First-principles data

NaIrTe2 (P63/mmc) (-1.5% biaxial strain in the (0001) plane) was studied in DFT-HSE06, where its unit cell dimension a equals 3.963 Å, its cell parameter along the c axis equals 15.01 Å, its crystallographic density Dx equals 7.649 g/cm3, its mean distance to the closest neighbouring atom equals 2.822 Å, its shortest Na–neighbor distance in the first coordination shell equals 3.319 Å and its maximum distance from Na to its first-shell neighbors equals 3.319 Å.
Within rSCAN, KNa2Sb (No. 225) is found to have an enthalpy of formation of -0.56 eV/atom.
In experiments on PtO2 (P-3m1), the band gap is 1.3 eV (film, optical). alpha-PtO2 (No. 186) was studied in r²SCAN+D3(BJ), where its calculated energy gap equals 1.61 eV.
Within HSE06+D3, C2HgN2S2 (C2/m) (at 1 GPa) is found to have a maximum distance from Hg to its first-shell neighbors of 2.708 Å and a relative volume change of -7.275 %.
ordered HgSn0.5Si0.5As2 (No. 82) was studied in DFT (LDA), where its mean atomic volume equals 25.4 Å3/atom.
Pd5CdAs (No. 123) was studied in DFT-r2SCAN, where its electronic DOS in a window of about ±0.2 eV centered on the Fermi energy equals 0.306 states/eV per atom.
Measurements on TaGe2 (P6222) at ambient pressure find a volume of 15.79 Å³/atom (diffraction). TaGe2 (No. 180) (at 10 GPa) was studied in SevenNet-0 (machine-learned potential), where its mean atomic volume equals 15.5 Å3/atom.
Within DFT-r2SCAN, Sr2Ir3Cu (No. 166) is found to have an electronic DOS in a window of about ±0.2 eV centered on the Fermi energy of 0.982 states/eV per atom, a ħω_p (directional average) of 3.494 eV, a free-carrier plasma energy in the ab plane of 4.108 eV, a bare c-axis plasma frequency ωp,c of 1.697 eV, a mean ρ0 × λ over crystal directions of 13.48 10⁻¹⁶ Ω m² and an in-plane ρ0 × λ (⊥ c) of 10.23 10⁻¹⁶ Ω m².
InBiS2 (R-3m) was studied in PET-OMat-S (machine-learned potential), where its bulk modulus B equals 42 GPa.
Within PET-MAD-S 1.6+D3(BJ) (machine-learned potential), Zn2As3Br (No. 15) is found to have an enthalpy of formation of -0.42 eV/atom.
Within HSEsol, HfPd3 (Pm-3m) (remark: without LO-TO splitting) is found to have an ω_max(Γ) of 210 cm⁻¹.
Within MACE-MPA-0 (machine-learned potential), ZrTiBSe (No. 187) is found to have an enthalpy of formation of -0.99 eV/atom.
Within DFT-PBEsol, Ir2Te (P63/mmc) (remark: without LO-TO splitting) is found to have an ω_max(Γ) of 159 cm⁻¹.
Within WC, TiGa2Al (I-4m2) (on the lattice of ZrGa2Al) is found to have an electronic DOS in a window of about ±0.2 eV centered on the Fermi energy of 0.405 states/eV per atom and a mean Fermi velocity ⟨vF⟩ of 5.186 10⁵ m/s.
Within v2-sregTM, Fe2Pd3Zn (No. 123) is found to have a total magnetic moment per atom of 1.13 μB/atom.
Within DFT-r2SCAN, TiCu2Zn (No. 225) is found to have a mean atomic volume of 13.1 Å3/atom.
Within DFT-r2SCAN, WCdInF6 (No. 149) (remark: doubtful: two programs disagree under PBEsol) is found to have a crystallographic density Dx of 4.734 g/cm3, a unit cell dimension a of 6.868 Å, a cell parameter along the c axis of 4.508 Å and an average distance from the W site to its 6 nearest neighbors of 1.901 Å.
Within PET-OMat-S (machine-learned potential), TaRuNiCu (No. 47) (-1.6% biaxial strain in the (001) plane) is found to have an energy difference ΔE with respect to the unstrained lattice of 8.851 meV per atom and a half-trace of the in-plane stress tensor (compression negative) of -6.849 GPa.
Within DFT-PBEsol, LiClF2 (No. 194) (remark: without LO-TO splitting) is found to have an ω_max(Γ) of 612 cm⁻¹.
Within DFT-PBEsol, glaserite-type K1.5Na0.5MoO4 (No. 164) is found to have an elastic stiffness constant C11 of 45.45 GPa, an elastic stiffness constant C12 of 20.99 GPa, an elastic stiffness constant C13 of 11.77 GPa, an elastic stiffness constant C33 of 77.15 GPa and an elastic stiffness constant C44 of 3.74 GPa.
Ba4Hf3O10 (No. 139) was studied in r²SCAN0, where its calculated energy gap equals 6.26 eV.
Within PET-OMat-S (machine-learned potential), Ag2HgGeS4 (No. 121) is found to have an elastic stiffness constant C44 of 21.95 GPa, a highest Γ-point phonon frequency of the simulation cell of 342.3 cm⁻¹, a VRH Poisson's ratio of 0.357, an isotropic aggregate VP of 3.713 km/s, a S-wave velocity of the polycrystalline material of 1.749 km/s and a Debye characteristic temperature from elastic data of 203.7 K.
Within HSE12s, B4N2AsP (No. 6) (at 4.5 GPa) is found to have a mean atomic volume of 8.7 Å3/atom.
Within DFT-PBEsol, YGaH6 (No. 166) (-1% biaxial strain in the (0001) plane) (remark: without LO-TO splitting) is found to have an ω_max(Γ) of 1496 cm⁻¹.
Within PET-OMat-S (machine-learned potential), BaCdS2 (No. 166) is found to have an elastic stiffness constant C44 of 1.32 GPa and a VRH Poisson's ratio of 0.417.
Within PET-MAD-S 1.6 (machine-learned potential), Al2Zr2Zn (I4/mmm) is found to have a lowest zone-center optical phonon frequency (negative if imaginary) of 125.2 cm⁻¹.
Within DFT-PBEsol, Hg2Cd4S3Se3 (P3m1) is found to have a mean atomic volume of 26.6 Å3/atom.
CaSn2Se3 (No. 71) was studied in DFT-PBEsol (remark: doubtful), where its static dielectric constant equals 96.3.
LaTi2SnC (No. 123) was studied in DFT-HSE06, where its mean atomic volume equals 20.3 Å3/atom.
Fr2TlGaCl6 (Fm-3m) (on the lattice of Fr2TlInCl6) was studied in LDA (VWN), where its calculated smallest direct gap equals 2.870 eV.
ordered Sn0.25Ge0.75Se0.75Te0.25 (No. 6) was studied in rVV10, where its calculated energy gap equals 0.56 eV.
MgCu (No. 123) (on the lattice of MgNi) was studied in DFT-PBEsol, where its electronic DOS in a window of about ±0.2 eV centered on the Fermi energy equals 0.277 states/eV per atom and its mean Fermi velocity ⟨vF⟩ equals 11.68 10⁵ m/s.